First-principles data

formula; space group; system; theory; remark; result; experimental value
LiAlF4; P-43m; (110) surface plane, 11.7 Å film; vdW-DF-cx; -; CBM depth below vacuum 3.02 eV; -
chalcopyrite-type ZnSnSb2; -; (110) surface plane, 6.8 Å film; GGA-PBE; -; surface energy σ 0.45 J/m2; -
Ta3NbBi4; C2; -; GGA-PBE; -; atomic volume 23.2 Å^3/atom; -
SnGeS2; Pmc21; sheet, 2 layers; rVV10; -; cleaving energy 0.59 J/m2; -
stannite Cu2CdGeSe4; -; (100) surface plane, 8.6 Å film; r²SCAN; doubtful: it includes the strain energy of another functional's geometry; surface energy σ 0.74 J/m2; -
SnCN2H5IBr2; Pm; -; PET-MAD-S 1.6 (machine-learned potential); -; formation energy per atom -0.48 eV/atom; -
YSc2N3; C2/m; (010) surface plane, 14.8 Å film; PBE0; -; CBM depth below vacuum 1.82 eV; -
Zr2SnPtS8; C2/m; sheet, 1 layer; optB88-vdW; -; CBM depth below vacuum 5.66 eV; -
Ge2Si5C; I-4; -; GGA-PBEsol; -; calculated HOMO-LUMO energy gap ΔEHL 0.161 eV; -
WN; P63mc; O substituting for N, 1 in 18; GGA-PBEsol; -; "unit-cell parameter a 2.877 Å; length of lattice vector c 6.436 Å; ⟨d⟩ from the doped site to its 4 NNs 2.102 Å; change in average atomic volume -0.094 %"; -
KNa2SbS4; I-42m; (001) surface plane, 11.7 Å film; HSE06@PBE; -; calculated minimum direct band gap 3.324 eV; -
LaCuOSe; P4/nmm; (100) surface plane, 6.0 Å film; GGA-PBEsol; -; valence band maximum below the vacuum level 3.35 eV; -
In; Cmce; -; GGA-PBEsol; -; "density of states within about 0.2 eV of the Fermi energy 0.246 states/eV per atom; avg. Fermi velocity vF 7.480 10⁵ m/s"; -
Cd2Be2S3Te; P3m1; (11-20) surface plane, 3.9 Å film; GGA-PBEsol; -; CBM depth below vacuum 3.06 eV; -
SnMoS4; Cm; sheet, 2 layers; DFT-LDA; -; work function 6.00 eV; -
MgZnSe2; R3m; Ga substituting for Zn, 1 in 7; SevenNet-0 (machine-learned potential); -; ΔE_sub 0.26 eV; -
hexagonal GaN; -; (10-10) surface plane, 11.0 Å film; Tersoff (force field); -; surface energy σ 1.83 J/m2; -
CrPS4; C2/m; neutral P on the Cr site (PCr), 36-atom cell, from the pure elements; DFT-LDA; doubtful: it includes the strain energy of another functional's geometry; ΔEf 1.97 eV; -
C54 TiSi2; Fddd; (001) surface, 6.4 Å film; GGA-PBEsol; -; density of states within about 0.2 eV of the Fermi energy 0.919 states/eV per atom; -
Nb2SC MAX phase; -; (11-20) surface plane, 8.2 Å film; r²SCAN; -; work function 3.97 eV; -
CrF3; R-3c; -; revPBE; -; maximum spin magnetic moment on a single atom 2.388 Bohr magnetons; ordered moment = 3 μB (for Cr, 4.2 K)
AlInGa2O6; R3; -; GGA-PBEsol; -; calculated E_gap 2.67 eV; -
wurtzite SnC; -; (11-20) surface plane, 7.1 Å film, hydrogen-capped; HSE06@PBE; -; valence band maximum below the vacuum level 5.26 eV; -
MoGe; P6/mmm; (10-10) surface plane, 15.6 Å film; GGA-PBEsol; doubtful: it includes the strain energy of another functional's geometry; surface energy σ 1.97 J/m2; -
rock-salt PbTe; -; -; GGA-PBEsol; -; formation energy per atom -0.49 eV/atom; formation enthalpy = -70.7 kJ/mol (298 K)
HfSiTe; P4/nmm; (100) surface plane, 9.1 Å film; RPBE; -; work function 3.99 eV; -
TaNb3As2P2; Cm; -; GGA-PBE; -; density of states within about 0.4 eV of the Fermi energy 0.254 states/eV per atom; -
WMoO6; Pc; vanadium-on-W substitution, 1 in 4; r2SCAN+rVV10; doubtful; "total spin moment ms of the cell 0.380 Bohr magnetons; maximum spin magnetic moment on a single atom 0.044 Bohr magnetons"; -
Hf2GaSb3; P-4m2; neutral Sb vacancy (VSb) (8-fold site), 24-atom cell; GGA-PBEsol; -; density of states within about 0.4 eV of the Fermi energy 0.468 states/eV per atom; -
HfTaSe4; -; sheet, under -3% of biaxial strain in its plane; GGA-PBEsol; -; density of states within about 0.4 eV of the Fermi energy 0.363 states/eV per atom; -
KTaO3; C2/m; -; SevenNet-l3i5 (machine-learned potential); -; atomic volume 16.3 Å^3/atom; KTaO3 (Pm-3m): volume = 12.69 Å³/atom (298 K, diffraction)
SnPb3Se4; Pm-3m; -; MACE-MPA-0 (machine-learned potential); doubtful: the cell and its end members may not have kept one structure; enthalpy of mixing ΔH_mix from the Fm-3m end members PbSe and SnSe 4.227 meV per atom; -